First-principles data

compound & symmetry & case & method & remark & result & experiment \\
\hline
Ta2W2MoS10 & - & neutral S vacancy (next to 1 Ta and 2 W) in a sheet, 30-atom cell & HSE06 hybrid DFT & - & calculated largest spacing between adjacent energy levels near the Fermi level 0.965 eV; calculated energy gap between occupied and unoccupied states 0.292 eV & - \\
TaW$_3$S$_2$Se$_6$ & P$\bar{6}$m2 & S$_{\mathrm{i}}^{0}$ defect, 48-atom cell & rev-vdW-DF2 & - & density of states within about 0.4 eV of the Fermi energy 0.188 states/eV per atom & - \\
SrMn$_2$F$_6$ (010) surface & C2/m & 6.1 Å film & HSEsol & not the ground state & E$_{vac}$ − E$_{CBM}$ 1.6 eV & - \\
alpha-BaCu$_2$Se$_2$ (001) surface & - & 16.0 Å film & HSE06 hybrid DFT & - & calculated energy band gap 1.6 eV & bulk BaCu2Se2 (Pnma): band gap 1.8 eV (powder, 295 K, diffuse reflectance) \\
Ti$_5$Pt$_4$Pd & P4/mmm & - & PET-OMat-S (machine-learned potential) & - & bulk modulus B 176 GPa & - \\
MgZr$_3$Co$_2$ (110) surface & P4/mmm & 6.5 Å film & HSE06 hybrid DFT & - & spin polarization near the Fermi level 10.17 %; largest on-site spin moment 1.586 μB & - \\
CaLa$_2$ZrO$_6$ & R3 & Ce$_{\mathrm{La}}$ defect (site 2 of 2), 1 in 6 & DFT (PBEsol) & - & net spin magnetic moment per cell 1 μB; largest on-site spin moment 0.931 μB & - \\
distrontium silicide & Pnma & - & HSE06@PBE & - & calculated energy band gap 0.8 eV & - \\